DFT results

1. AlYO<sub>3</sub> (space group R-3c), (0001) biaxial strain, ε = +0.5%: DFT (PBEsol) calculated energy band gap 5.00 eV
2. TaGe2 (space group I4/mmm), +1% uniaxial strain along [100]: DFT (PBEsol) volume per atom 16.0 A^3/atom [experiment: unstrained TaGe2 (P6222): volume 15.79 Å³/atom (diffraction)]
3. CuPt-ordered Ga<sub>2</sub>PAs: DFT (PBEsol) calculated energy band gap 0.95 eV [experiment: Ga2PAs (alloy, F-43m): band gap 2.0 eV (300 K)]
4. alpha-FeBiO<sub>3</sub>, (0001) biaxial strain, ε = +2.4%: MACE-MPA-0 (machine-learned potential) ΔE vs. the undeformed cell 13.10 meV atom⁻¹, average in-plane stress (tensile positive) 6.462 GPa
5. InGa3Sb3As (space group Amm2): PBE+D3 volume per atom 29.9 A^3/atom
6. baddeleyite (ZrO<sub>2</sub>), (010) biaxial strain, ε = -0.8%: PBE0@PBE calculated lowest direct band-gap energy E<sub>dir</sub> 6.409 eV [experiment: unstrained ZrO2 (monoclinic, P21/c): smallest direct gap 5.3 eV (electron energy loss spectroscopy)]
7. BaSbCl (space group Cc), +1% uniaxial deformation along [010]: DFT (PBE) (remark: without LO-TO splitting) highest optical phonon frequency at Γ 116 cm⁻¹
8. Pt<sub>2</sub>GeSi (space group P2<sub>1</sub>): PET-OMat-S (machine-learned potential) bulk elastic modulus 112 GPa